Simulation summary

With r2SCAN, we obtain for tetragonal Li₄Rh₂AlGa (P4̄m2) a mass density of 5.214 g/cc, an avg. NN distance rNN of 2.557 angstrom, an average bond length from Ga to its 8 closest atoms of 2.569 angstrom and an average bond length from Al to its 8 closest atoms of 2.582 angstrom. With LDA, we obtain for hexagonal trivanadium tetrasulfide (V₃S₄) (P6₃/m) an electronic density of states near the Fermi level (within about 0.4 eV) of 0.601 states/eV per atom. Calculations on a 2D form of orthorhombic ordered HfS₀.₅Se₁.₅ (Pmn2₁) (3-layer-thick film) with HISS yield a me* of 0.36 m₀. With EV93, we obtain for HgZn2S3 (Imm2) a calculated Eg of 1.56 eV. Calculations on a 2D form of monoclinic WMoSSe₃ (P2₁/m) (1L) with rVV10 (remark: doubtful) yield an EA of 4.13 eV. Calculations on the (10-10) surface of PbSnSSe (R-3m) (4.8 Å film) with rSCAN (remark: doubtful: a label or description may not fit the structure that was computed) yield an EA of 4.18 eV. Calculations on the neutral point defect Scᵢ in tetragonal Sc₂TiGa₉ (P4/mmm) (24-site supercell, all Δμ = 0 relative to the elemental phases) with MACE-MPA-0 (machine-learned potential) yield an E_form of 2.62 eV. Calculations on the neutral point defect V_Mg (site 1 of 2) in monoclinic Mg₂HfTiN₄ (P2/m) (32-atom supercell) with r2SCAN (remark: doubtful) yield a net spin magnetisation per cell of 0.357 Bohr magnetons and a largest single-site spin moment (m_max) of 0.055 Bohr magnetons. Calculations on the neutral point defect V_Bi in monoclinic RhBi₄ (C2/m) (30-atom supercell) with HSE06 yield an electronic density of states near the Fermi level (within about 0.4 eV) of 0.452 states/eV per atom. Calculations on the (112̄0) surface of trigonal Zr₄CSb₂As (P3̄m1) (d_slab = 5.4 Å) with r2SCAN yield an avg. NN distance rNN of 2.523 angstrom, a film thickness t from the outermost nuclear positions of 4.344 angstrom and a closest atom–atom distance of 2.227 angstrom. With PBEsol+SOC, we obtain for the neutral point defect V_H in rhombohedral SrNiH₆ (R3̄m) (32-atom supercell) a net spin magnetisation per cell of 1 Bohr magnetons, a largest single-site spin moment (m_max) of 0.450 Bohr magnetons and a maximum on-site orbital magnetic moment (absolute value) of 0.042 Bohr magnetons. With optB88-vdW, we obtain for the (010) surface of orthorhombic ordered W₀.₅Mo₀.₅ (Cmme) (d_slab = 4.5 Å) (remark: doubtful: it includes the strain energy of another functional's geometry) a surface energy of 3.13 J/m^2. Calculations on the (100) surface of tetragonal BaAg₂BSe₄ (I4̄2m) (d_slab = 17.0 Å) with r2SCAN yield a work function φ of 5.28 eV. With LDA (VWN), we obtain for the (100) surface of tetragonal PtPb₂ (I4/mcm) (d_slab = 13.9 Å) an electronic density of states near the Fermi level (within about 0.2 eV) of 0.497 states/eV per atom. With LDA, we obtain for the (101) surface of tetragonal CaCu₈As₄ (I4/m) (d_slab = 3.6 Å) a work function φ of 4.81 eV. With DD-r²SCANH, we obtain for Zn substituting for Zr in Ruddlesden-Popper Ba2ZrO4 (I4/mmm) (1 in 5) a calculated largest gap near EF of 3.184 eV, a calculated energy of the lowest unoccupied state relative to the highest occupied state of 1.945 eV, a net spin magnetisation per cell of 2 Bohr magnetons and a largest single-site spin moment (m_max) of 0.750 Bohr magnetons. Calculations on the point defect Te_Se (next to 1 Sn and 2 Ta) in monoclinic VSn₂TaSe₈ (P2/m) (sublattice concentration 1/16) with SevenNet-l3i5 (machine-learned potential) (remark: doubtful: it includes the strain energy of another functional's geometry) yield a substitution energy of 0.53 eV. Calculations on the point defect Pd_Co in tetragonal cobalt distannide (CoSn₂) (I4/mcm) (sublattice concentration 1/8) with SOGGA11 (remark: doubtful: it includes the strain energy of another functional's geometry) yield a substitution energy of -0.77 eV. With r2SCAN, we obtain for the point defect S_Te (next to 4 Cd) in orthorhombic ordered Cd₀.₇₅Hg₀.₂₅Te (Amm2) (sublattice concentration 1/16) a lattice parameter along the a axis of 4.629 angstrom, a cell length b of 9.224 angstrom, a c of 12.97 angstrom, an average distance from the dopant site to its 4 nearest neighbors of 2.595 angstrom and a ΔV/V (per-atom volumes) of -2.013 %. With GAM, we obtain for the (110) surface of tetragonal Co₂NiAg (P4mm) (d_slab = 7.3 Å) a work function φ of 4.33 eV. Calculations on monoclinic VMo₄ (C2/m) with HISS yield a calculated Eg of 0.00 eV. With PBEsol+DMFT, we obtain for the (110) surface of tetragonal VAgAl₂ (P4/mmm) (d_slab = 3.9 Å) a calculated Eg of 0.00 eV. With MS-PBEl, we obtain for orthorhombic Ni₅SnAs₂ (Immm) an electronic density of states near the Fermi level (within about 0.2 eV) of 0.655 states/eV per atom. Calculations on the point defect Zn_Ga (site 3 of 8) in monoclinic ordered GaAs₀.₈₇₅Sb₀.₁₂₅ (Pm) (sublattice concentration 1/16) with r²SCAN+SOC yield a calculated largest gap near EF of 0.387 eV and a calculated energy of the lowest unoccupied state relative to the highest occupied state of 0.000 eV. Calculations on monoclinic cadmium pyroniobate (Cd₂Nb₂O₇) (C2/m) with SevenNet-0 (machine-learned potential) yield an average volume per atom of 16.3 Å3/atom. Measurements on Cd2Nb2O7 (Fd-3m) find a volume of 12.67 Å³/atom (diffraction). With r²SCAN+rVV10, we obtain for the neutral point defect W_Mo (site 2 of 2) in monoclinic NbWMo₂Se₈ (Cm) (24-atom supercell) an average outward displacement of the defect's nearest neighbors of -0.001 angstrom and a largest atomic shift in the host crystal of 0.007 angstrom. With PBEsol, we obtain for Ca2TeF2 (Fmmm) (remark: doubtful: it relaxed to a cell whose proportions differ from the given one's by over 8%) a K0 of 59 GPa. With r²SCAN+D4, we obtain for a 2D form of monoclinic AgBrCl (P2₁/m) (2-layer-thick film) an electronic density of states near the Fermi level (within about 0.2 eV) of 0.698 states/eV per atom. Calculations on tetragonal MgWRh₂ (P4/mmm) with PBEsol (remark: without LO-TO splitting) yield a highest-frequency Γ mode without LO–TO splitting of 290 1/cm. Calculations on the point defect As_Si in rhombohedral Li₄Pt₃Si (R32) (sublattice concentration 1/4) with MS0 yield an electronic density of states near the Fermi level (within about 0.4 eV) of 0.249 states/eV per atom. Calculations on the point defect In_Cd in tetragonal Cs₃CdCl₅ (I4/mcm) (sublattice concentration 1/4) with PBEsol yield a net spin magnetisation per cell of 1 Bohr magnetons and a largest single-site spin moment (m_max) of 0.279 Bohr magnetons. Calculations on the neutral point defect V_La (site 1 of 2) in orthorhombic La₃ZnO₆ (Cmc2₁) (40-atom supercell) with PBEsol yield an electronic density of states near the Fermi level (within about 0.4 eV) of 0.929 states/eV per atom.